compound, symmetry, theory, remark, result, measured
Ge3 Sc5, P63/mcm, rVV10, -, a-axis length 7.983 Å; length of lattice vector c 5.912 Å, "a = 7.94, c = 5.88 Å (hexagonal)"
Cs4 Ge1 P4 Se12, Pca21, HSE06+D3, -, a-axis length 14.113 Å; b-axis lattice constant 7.472 Å; length of lattice vector c 24.218 Å, "a = 14.327, b = 7.62, c = 24.63 Å (293 K, diffraction, on the paper's own axes)"
CsTmCdTe3, Cmcm, DFT-PBE, -, a-axis length 4.512 Å; b-axis lattice constant 17.374 Å; length of lattice vector c 11.810 Å, "a = 4.457, b = 16.824, c = 11.696 Å (293 K, diffraction, on the paper's own axes)"
Cs2AgSbCl6 double perovskite, Fm-3m, hybrid DFT (HSE06), -, a-axis length 10.799 Å, a = 10.713 Å (powder X-ray diffraction)
Bi1 Er1 Pd1, F-43m, DFT-PBE, -, a-axis length 6.691 Å, "a = 6.595 Å (300 K, powder X-ray diffraction)"
C15 CePt2, -, B3LYP, -, a-axis length 7.905 Å, "a = 7.73 Å (MgCu2 type (C15), X-ray diffraction)"
Gd1 O3 Sc1, Pnma, revPBE, -, a-axis length 5.804 Å; b-axis lattice constant 8.086 Å; length of lattice vector c 5.544 Å, "a = 5.745, b = 7.931, c = 5.481 Å (orthorhombic perovskite, Pnma setting, powder X-ray diffraction, on the paper's own axes)"
Cd1 Mo1 O6 Te1, P-421m, DFT-PBE, -, a-axis length 5.342 Å; length of lattice vector c 9.467 Å, a = 5.284 Å (tetragonal)
alpha-Sm, R-3m, optB86b-vdW, -, a-axis length 3.599 Å; length of lattice vector c 25.975 Å, "a = 3.629, c = 26.207 Å (αSm type (rhombohedral), 297 K)"
Ir2 Lu1, Fd-3m, r²SCAN+D3, -, a-axis length 7.434 Å, a = 7.443 Å (C15)
spinel Yb2CdS4, -, r²SCAN+D3, -, a-axis length 11.063 Å, a = 11.055 Å (spinel)
B4 Mg1, Pnma, PBE+D3, -, a-axis length 5.411 Å; b-axis lattice constant 4.360 Å; length of lattice vector c 7.374 Å, "a = 5.464, b = 4.428, c = 7.472 Å (diffraction, on the paper's own axes)"
ICl, P21/c, hybrid DFT (HSE06), it relaxed far from the starting structure, a-axis length 13.167 Å; b-axis lattice constant 5.055 Å; length of lattice vector c 11.846 Å; beta 112.47 °, -
Pd2In3, P-3m1, DFT (LDA), -, a-axis length 4.486 Å; length of lattice vector c 5.448 Å, "a = 4.52, c = 5.49 Å (D5_13)"
MgNb2O6, Pbcn, DFT (r2SCAN), -, a-axis length 14.218 Å; b-axis lattice constant 5.716 Å; length of lattice vector c 5.028 Å, "a = 14.188, b = 5.7, c = 5.033 Å (diffraction, on the paper's own axes)"
Ca1 P2 Zn2, P-3m1, hybrid DFT (HSE06), -, a-axis length 4.038 Å; length of lattice vector c 6.824 Å, "a = 4.038, c = 6.836 Å (diffraction)"
B4 C1, Cm, PBE+D3, -, a-axis length 8.720 Å; b-axis lattice constant 5.572 Å; length of lattice vector c 5.022 Å; beta 118.74 °, -
Hf1 O3 Pb1, Pbam, SCAN, -, a-axis length 5.844 Å; b-axis lattice constant 11.693 Å; length of lattice vector c 8.162 Å, "a = 5.856, b = 11.729, c = 8.212 Å (100 K, diffraction, on the paper's own axes)"
Co3 V1, P63/mmc, DFT-PBEsol, -, a-axis length 4.909 Å; length of lattice vector c 11.967 Å, "a = 5.032, c = 12.27 Å (diffraction)"
Ca1 O5 Te2, P21/c, DFT (r2SCAN), -, a-axis length 9.469 Å; b-axis lattice constant 5.735 Å; length of lattice vector c 11.093 Å; beta 114.76 °, -
wulfenite (PbMoO4), I41/a, vdW-DF-cx, -, a-axis length 5.438 Å; length of lattice vector c 12.035 Å, "a = 5.435, c = 12.11 Å (wulfenite)"
ScOs2, P63/mmc, DFT-PBE, -, a-axis length 5.219 Å; length of lattice vector c 8.531 Å, "a = 5.179, c = 8.484 Å (hexagonal Laves C14, MgZn2-type, 300 K, powder XRD)"
Cs2AgF4, Cmce, BEEF-vdW, -, a-axis length 14.716 Å; b-axis lattice constant 6.730 Å; length of lattice vector c 6.730 Å, -
As1 I1 Se1, P21/c, hybrid DFT (HSE06), it relaxed far from the starting structure, a-axis length 9.932 Å; b-axis lattice constant 4.335 Å; length of lattice vector c 14.330 Å; beta 135.89 °, -